Calculated properties

crystal & symmetry & method & result & experimental value \\
\hline
CrCl$_{2}$ & Pnnm, no. 58 & optB86b-vdW & a-axis length 5.864 Å; length of lattice vector b 6.563 Å; lattice parameter c 3.407 Å & a = 5.957, b = 6.621, c = 3.48 Å (diffraction, on the paper's own axes) \\
CoS2 & Pa-3 & LDA & a-axis length 5.340 Å & a = 5.535 Å \\
calcite-type FeBO$_{3}$ & - & vdW-DF3-opt2 & a-axis length 4.632 Å; lattice parameter c 14.407 Å & a = 4.628, c = 14.488 Å (calcite type, 298 K, X-ray powder diffraction) \\
ilmenite FeTiO$_{3}$ & - & optB86b-vdW & a-axis length 5.052 Å; lattice parameter c 13.943 Å & a = 5.082, c = 14.027 Å (ilmenite) \\